Simulation summary

monoclinic MoNbTi2O8 in C2/m, -3% (010) biaxial strain / PBEsol / theoretical bandgap: 0.00 eV
orthorhombic TaWMo2Se8 in Pmm2 / r2SCAN+D3(BJ) / lattice parameter along the a axis: 3.342 Å / unit cell dimension b: 12.92 Å / unit-cell parameter c: 5.790 Å / crystallographic density Dx: 7.892 g/cm³ / mean distance to the closest neighbouring atom: 2.537 Å / shortest W–neighbor distance in the first coordination shell: 2.531 Å
W2MoS9 in Cmmm / PBEsol / cell volume per atom: 27.3 Å³ per atom
trigonal In3Al3P2Sb4 in P3m1, under 2 GPa / r2SCAN (remark: doubtful: the gap is so narrow that the bands may be crossed or inverted) / theoretical lowest direct bandgap: 0.047 eV
rhombohedral CdGePAs in R3m, +4.5% [11-20]/[0001] shear strain / PBEsol / mean distance to the closest neighbouring atom: 2.386 Å / shortest Cd–neighbor distance in the first coordination shell: 2.463 Å / longest Cd–neighbour distance in the first coordination sphere: 2.699 Å
monoclinic ordered Ti0.5Zr0.5Te2 in P2/m, uniaxially strained by -2.4% along [010] / rev-vdW-DF2 / lattice parameter along the a axis: 6.618 Å / unit cell dimension b: 3.746 Å / unit-cell parameter c: 6.722 Å / crystallographic density Dx: 6.473 g/cm³ / mean distance to the closest neighbouring atom: 2.805 Å / shortest Ti–neighbor distance in the first coordination shell: 2.777 Å [experiment: Ti0.5Zr0.5Te2 (P2/m): c = 6.55 Å (X-ray diffraction, on the paper's own axes)]
orthorhombic ordered Hf0.5Zr0.5O2 in Pmmn, -2% (001) biaxial strain / vdW-DF-cx / theoretical bandgap: 4.23 eV
Cd5SeTe4 in Imm2 / PBEsol / hole effective mass (harmonic mean over directions): 0.138 m0
monoclinic ordered Al1.5Ga0.5O3 in Cm, (010) in-plane biaxial strain of -4.5%, no out-of-plane cell relaxation / PBEsol / lowest ω_opt(Γ) (< 0 if imaginary): 158.8 1/cm
tetragonal Sr3HfTiO7 in I4mm / PBEsol / me*: 0.65 m0
Sn4Se3S in Pm-3m, on the lattice of Pb4Se3S / PBE / lowest ω_opt(Γ) (< 0 if imaginary): -117.7 1/cm
tetragonal HfNbN2 in P4/mmm / PBE / elastic modulus C33: 598.0 GPa / elastic modulus C44: 101.2 GPa / νH: 0.286 / speed of sound (longitudinal, polycrystalline): 6.557 km/s / isotropic aggregate VS: 3.590 km/s / Debye temperature (elastic): 533.2 K
orthorhombic HfZr5Au2Ag in Fmm2, +4.5% (001) biaxial strain / MACE-MPA-0 (machine-learned potential) / cell volume per atom: 21.1 Å³ per atom
tetragonal ZrTaC2 in P4/mmm / PBE (remark: without LO-TO splitting) / top zone-centre optical mode: 631 1/cm
rock-salt indium(II) telluride, uniaxially strained by -3% along [001] / PBEsol / density of electronic states g(E) within roughly 0.2 eV on either side of the Fermi level: 0.451 states/eV per atom / mean Fermi speed: 9.904 10⁵ m/s / σ_uniaxial (tensile > 0): -3.367 GPa
In2Ga2S2TeSe in P3 / PBEsol+D3(BJ) / theoretical bandgap: 0.00 eV